Compound  Symmetry  System  Theory  Remark  Result  experimental value
Cu  -  (001) face, film thickness 3.6 Å  EAM (force field)  -  surface energy 1.3 J/m2  Cu (Fm-3m): mean surface energy = 1.72 J/m² (at melting point)
1T-PtTe2  -  Bi-for-Te substitution (BiTe), 1 out of 18  optB88-vdW  -  density of states within about 0.4 eV of the Fermi level 0.366 states/eV per atom  -
Si2 Ti1 Zr1  Pmn2_1  (100) face, film thickness 5.6 Å  DFT (PBE)  -  surface energy 1.8 J/m2  -
wurtzite GaSb  -  (10-10) face, film thickness 14.9 Å  DFT (PBEsol)  -  electron affinity 4.1 eV  GaSb (cubic, F-43m): electron affinity = 4.06 eV (300 K)
MgCuSn  F-43m  (110) surface, 8.8 Å film  DFT-LDA  -  work function 4.5 eV  -
K2Be2AsP  P-6m2  (11-20) surface, 3.8 Å film  DFT (PBEsol)  -  mean distance to the nearest neighbour 2.387 Å; distance between the film's outermost nuclei 2.883 Å; shortest distance between two atoms 1.982 Å  -
Al4 C2 Si1  R-3m  -  DFT (PBE)  -  density of states within about 0.2 eV of the Fermi level 0.234 states/eV per atom  -
Sc2O3  R-3c  -  DFT (PBE)  -  elastic constant C44 83.55 GPa; Poisson's ratio (Hill average) 0.297; longitudinal speed of sound in a polycrystal 8.571 km/s; transverse speed of sound in a polycrystal 4.608 km/s; elastic Debye temperature 671.2 K  Sc2O3 (Ia-3): Poisson's ratio = 0.288 (polycrystal, 99.8% dense, ultrasonic pulse-echo), longitudinal speed of sound = 8.8 km/s (at room temperature, by ultrasonic pulse-echo, on a polycrystal), transverse speed of sound = 4.8 km/s (at room temperature, by ultrasonic pulse-echo, on a polycrystal)
rock-salt ZnO  Fm-3m  (110) surface, 10.7 Å film  r2SCAN meta-GGA  -  electron affinity 4.9 eV  ZnO (P63mc): electron affinity = 4.17 eV
CuPt-ordered InGaAs2  R3m  (11-20) face, film thickness 8.4 Å  HSEsol  -  ionization energy 5.4 eV  -
Al1 In2 N3  Cmc2_1  (100) face, film thickness 15.3 Å  PW91  doubtful: it includes the strain energy of another functional's geometry  surface energy 1.5 J/m2  -
S1 Se1 W1  Cm  -  rev-vdW-DF2  -  computed band gap 0.9 eV  S1 Se1 W1 (P3m1): optical gap = 1.84 eV (film, 1 layer, photoluminescence band centre)
As1 Cl1 Na1 Ti1  R3m  (11-20) face, film thickness 3.5 Å  PET-MAD-S 1.6 (machine-learned potential)  -  surface energy 0.4 J/m2  -
O4 Ru1 Ti1  Cmmm  N-for-O substitution (NO) (next to 2 Ru and 1 Ti), x_N = 12.5%  r2SCAN meta-GGA  -  density of states within about 0.4 eV of the Fermi level 0.264 states/eV per atom  -
Mg1 Te3 Zn2  Imm2  (100) face, film thickness 6.5 Å  PET-OMAD-S (machine-learned potential)  -  surface energy 0.3 J/m2  -
TaWSe4  C2/m  sheet, 1 layer  DFT (PBE)  -  work function 5.2 eV  -
HfPdSi  Pnma  -  AM05  doubtful: it includes the strain energy of another functional's geometry  formation energy -1.0 eV/atom  -
Ge1 O4 Si1  C222_1  (110) face, film thickness 5.1 Å  HSE06@PBE  -  computed band gap 6.1 eV  -
IrO2  P42/mnm  -  DFT (PBE)  doubtful: it includes the strain energy of another functional's geometry  formation energy -0.8 eV/atom  formation enthalpy = -249.4 kJ/mol (tetragonal, 298 K)
Hf2 O14 Sn1 Ti1 Y4  C2/m  -  r2SCAN meta-GGA  -  mean electron effective mass 1.81 m_e  -
β-GaSe  P63/mmc  -  r2SCAN meta-GGA  -  computed smallest direct gap 1.356 eV  smallest direct gap = 1.97 eV (powder, diffuse reflectance)
Al2PAs  P3m1  -  DFT (PBE)  -  computed band gap 1.7 eV  -
Sb2 Sn1 Te4  R-3m  ultrathin sheet, N = 2 layers  rVV10  -  electron affinity 4.6 eV  -
Cl1 Cs1  Pm-3m  -  DFT (PBE)  -  mean electronic relative permittivity 2.740; long-wavelength refractive index (mean over directions) 1.655; birefringence (extraordinary less ordinary index) 0.000  electronic permittivity = 2.62 (optical frequencies), refractive index = 1.642 (at 589 nm, coordination number 8)